* RbBF4 (space group P4/mbm): LAK (remark: doubtful: it includes the strain energy of another functional's geometry) formation energy from the elements -2.66 eV atom⁻¹; vs measured: RbBF4 (Pnma): formation enthalpy = -1880 kJ/mol (298.15 K, National Bureau of Standards critical evaluation of thermochemical measurements)
* Au3Zn2 (space group R-3m): PET-MAD-S 1.6 (machine-learned potential) formation energy from the elements -0.06 eV atom⁻¹
* tetragonal TaVO₅ (space group I4mm): DFT (LDA) (remark: doubtful: it includes the strain energy of another functional's geometry) formation energy from the elements -2.66 eV atom⁻¹
* Hf2Ni3Ge (space group P63/mmc): DFT-PBE formation energy from the elements -0.55 eV atom⁻¹
* Ge3Si5C4 (space group P3m1): PET-OMat-S (machine-learned potential) formation energy from the elements 0.40 eV atom⁻¹
* trigonal In₃PSb₂ (space group P3m1): DFT (r2SCAN) formation energy from the elements -0.23 eV atom⁻¹
* monoclinic WMo₃S₄Te₄ (space group Pm): DFT-PBE (remark: doubtful: it includes the strain energy of another functional's geometry) formation energy from the elements -0.49 eV atom⁻¹
* Sr2HfPbO6 (space group P4/mmm): MACE-MPA-0+D3(BJ) (machine-learned potential) formation energy from the elements -2.73 eV atom⁻¹
* monoclinic MoTiN₂ (space group C2): DFT-PBE (remark: doubtful: it includes the strain energy of another functional's geometry) formation energy from the elements -0.95 eV atom⁻¹
* monoclinic TiNbGe₂Si₂ (space group C2): SevenNet-l3i5 (machine-learned potential) formation energy from the elements -0.48 eV atom⁻¹
* orthorhombic CoZn₃Cr₈O₁₆ (space group C222): PBE+U formation energy from the elements -2.23 eV atom⁻¹
* trigonal SrHg₂As₂ (space group P3̄m1): WC (remark: doubtful: it includes the strain energy of another functional's geometry) formation energy from the elements -0.45 eV atom⁻¹
* orthorhombic InCuO (space group Cmme): DFT-PBEsol formation energy from the elements -0.47 eV atom⁻¹
* trigonal LuAlP₂ (space group P3m1): PET-OMAD-S (machine-learned potential) formation energy from the elements -0.66 eV atom⁻¹
* rhombohedral MnCoPt₆ (space group R3̄m): DFT-PBE (remark: doubtful: it includes the strain energy of another functional's geometry) formation energy from the elements 0.00 eV atom⁻¹
* MoSn2 (space group P6222): DFT-PBE formation energy from the elements 0.19 eV atom⁻¹
* orthorhombic ScAgSTe (space group Pmm2): DFT-PBEsol formation energy from the elements -0.94 eV atom⁻¹
* monoclinic GeBiSbTe₄ (space group C2/m): DFT-PBEsol formation energy from the elements -0.02 eV atom⁻¹
* HgLi3 (space group I4/mmm): DFT (r2SCAN) formation energy from the elements -0.30 eV atom⁻¹
* tetragonal ScGaAl₂N₄ (space group P4mm): DFT-PBE formation energy from the elements -1.01 eV atom⁻¹
* GaYN2 (space group Cm): vdW-DF-cx (remark: doubtful: it includes the strain energy of another functional's geometry) formation energy from the elements -0.98 eV atom⁻¹
* TiTaNbC3 (space group P-3m1), P-3m1 order with 33% unlike pairs: DFT-PBE (remark: doubtful: it includes the strain energy of another functional's geometry) formation energy from the elements -0.75 eV atom⁻¹
* HfTeSe₂, 2D form: SevenNet-l3i5 (machine-learned potential) formation energy from the elements -0.92 eV atom⁻¹
* antiperovskite Ti₃AlN: DFT-PBE formation energy from the elements -0.96 eV atom⁻¹